Computed values

Hg4ZnS5 (R3m), -0.8% biaxial strain in the (10-10) plane | PBE0+D3(BJ)-ATM | calculated electronic band gap: 1.25 eV
Ruddlesden-Popper Sr₂SnO₄ (I4/mmm) | HSE06@PBE | calculated electronic band gap: 4.53 eV; vs experimental value: Sr2SnO4 (Cmce): optical gap = 4.6 eV (roughly, at an unstated temperature, by optical absorption)
CuAu-ordered Ga2PAs (P-4m2) | DFT (PBE) | calculated electronic band gap: 0.71 eV; vs experimental value: Ga2PAs (alloy, F-43m): band gap = 2.0 eV (300 K)
SrPbZrTiO₆ (Pmm2), uniaxial strain ∥ [001]: +3%, transverse dimensions constant | DFT (LDA) | calculated electronic band gap: 2.34 eV
AlGa₅Se₆, freestanding sheet, in-plane strain: -0.75%, biaxial | DFT (PBE) | calculated electronic band gap: 2.10 eV
Sc₂SSe₂, freestanding sheet | DFT (r2SCAN) | calculated electronic band gap: 1.66 eV
BeTe (F4̄3m) | PBE0@PBE | calculated electronic band gap: 3.34 eV; vs experimental value: band gap = 2.8 eV (zinc blende, 300 K, indirect, optical reflection)
Ga₂AlPAs₂ (P3m1) | PBE0@PBE | calculated electronic band gap: 2.24 eV
AlGa₃O₆ (Cm), biaxially strained by +2% in the (010) plane, cell otherwise fixed | PBE0@PBE | calculated electronic band gap: 4.86 eV; vs experimental value: Al0.5Ga1.5O3 (alloy, monoclinic beta, C2/m): band gap = 5.15 eV (film, XPS energy loss onset)
Mn₂CoNi₂ (I4mm) | DFT (PBEsol) (remark: doubtful) | calculated electronic band gap: 0.00 eV
ScB₇N₈ (Cm), +3% axial strain in the [010] direction | DFT (LDA) | calculated electronic band gap: 1.41 eV
In₂GaAlSbAs₃ (Pmm2) | LAK | calculated electronic band gap: 0.98 eV
TiTaNbN₃ (Imm2) | WC | calculated electronic band gap: 0.00 eV
Cd5S3SeTe (Imm2), at 6 GPa | HSE06+D3(BJ) | calculated electronic band gap: 1.60 eV
LiAlCl₂Br₂ (Cm) | PBEsol+D3(BJ) | calculated electronic band gap: 3.20 eV
HfZr₂TiN₄ (C2/m), uniaxial strain ∥ [001]: +2%, transverse dimensions constant | DFT (PBEsol) | calculated electronic band gap: 0.00 eV
TlI (Fm3̄m), under biaxial strain of -0.5% in the (001) plane | DFT (r2SCAN) | calculated electronic band gap: 2.54 eV; vs experimental value: unstrained TlI (Cmcm): band gap = 2.8 eV
GeSi₂ (P3m1), +1% axial strain in the [0001] direction | DFT (r2SCAN) | calculated electronic band gap: 0.71 eV
Zn2SSe (P3m1) | hybrid DFT (HSE06) | calculated electronic band gap: 2.71 eV
ferroelectric LiTaO₃, under biaxial strain of +2.25% in the (0001) plane | DFT (PBE) | calculated electronic band gap: 3.56 eV; vs experimental value: unstrained LiTaO3 (R3c): band gap = 4.7 eV
CaGa₂ (R3̄m) | DFT (PBE) | calculated electronic band gap: 0.00 eV
WSiC₂ (Cm), under biaxial strain of -2.4% in the (001) plane | SCAN | calculated electronic band gap: 0.00 eV
MoSi2-type AlAu₂ (I4/mmm) | DFT (PBEsol) | calculated electronic band gap: 0.00 eV; vs experimental value: AlAu2 (phase not stated): band gap = 0 eV (metallic, no gap)
AsNbO₄ (Pnna) | optB88-vdW | calculated electronic band gap: 2.47 eV